Calculated properties

Task: estimate the hybrid DFT (HSE06) result for V2STe2 (P3m1) (-3.6% biaxial strain in the (0001) plane).
Answer: maximum site-projected spin moment 1.078 Bohr magnetons

Q: What does PBE+D3 give for CsRbF2 (P4/mmm)?
A: The CBM effective mass is 0.44 mₑ.

Q: What does DFT (PBEsol) give for B2 CoTi (Pm-3m)?
A: The D(E) averaged from about 0.2 eV below to about 0.2 eV above EF is 1.067 states/eV per atom, the average Fermi velocity is 3.231 10⁵ m/s and the maximum site-projected spin moment is 0.812 Bohr magnetons.

Task: estimate the DFT (PBE) result for a sheet of WTiSe3Te (-1.5% biaxial strain in its plane).
Answer: mean nearest-neighbour distance 2.577 Å, thickness excluding van der Waals radii 3.562 Å, shortest W–X distance (X in the first shell) 2.549 Å and longest W bond length in the first coordination shell 2.730 Å

Q: What does WC give for D022 HfAl3 (I4/mmm)?
A: The D(E) averaged from about 0.2 eV below to about 0.2 eV above EF is 0.324 states/eV per atom and the average Fermi velocity is 6.395 10⁵ m/s.

Task: estimate the DFT (r2SCAN) result for CoCuSi₂ (Pmn2₁, orthorhombic) (same cell size and shape as CoAuSi₂).
Answer: calculated E_gap 0.00 eV

Q: What does DFT (PBEsol) give for PbSiGe₂ (R3m, rhombohedral) (-3% axial strain in the [1-100] direction)?
A: The volume per atom is 25.7 Å3/atom.

Task: estimate the PET-OMat-S (machine-learned potential) result for ordered Sn₀.₂₅Si₀.₇₅C (P3m1, trigonal) (+3% biaxial strain parallel to (0001)).
Answer: volume per atom 12.5 Å3/atom

Task: estimate the r2SCAN+D3(BJ)-ATM result for Al2PAs (Pmn21).
Answer: total (electronic + ionic) dielectric constant 9.8

Q: What does DFT (r2SCAN) give for spinel cobalt rhodium oxide (at 6 gigapascals)?
A: The maximum site-projected spin moment is 2.554 Bohr magnetons.
In the lab, CoRh2O4 (cubic spinel, Fd-3m) at ambient pressure shows an ordered moment of 3.11 μB (for Co, 4 K, neutron powder diffraction).

Q: What does PET-MAD-S 1.6+D3(BJ) (machine-learned potential) give for NaCl-type magnesium telluride (rock-salt (B1) input geometry)?
A: The volume per atom is 25.7 Å3/atom.
Measurements on MgTe (P63mc) find a volume of 33.00 Å³/atom (diffraction).

Task: estimate the DFT (r2SCAN) result for Y2Ni8GaAl (Cmmm).
Answer: calculated E_gap 0.00 eV

Q: What does DFT (PBE) give for ordered PbS₀.₈Se₀.₂ (Immm, orthorhombic)?
A: The volume per atom is 27.7 Å3/atom.

Task: estimate the DFT-LDA result for Mg₂CdCaS₄ (Cm, monoclinic).
Answer: CBM effective mass 0.24 mₑ

Task: estimate the SCAN result for Sc₃Y₂Al₃N₈ (Cm, monoclinic).
Answer: CBM effective mass 0.49 mₑ

Q: What does hybrid DFT (HSE06) give for CoCaCr₄O₈ (F-43m, cubic) (remark: not the ground state)?
A: The maximum site-projected spin moment is 2.918 Bohr magnetons.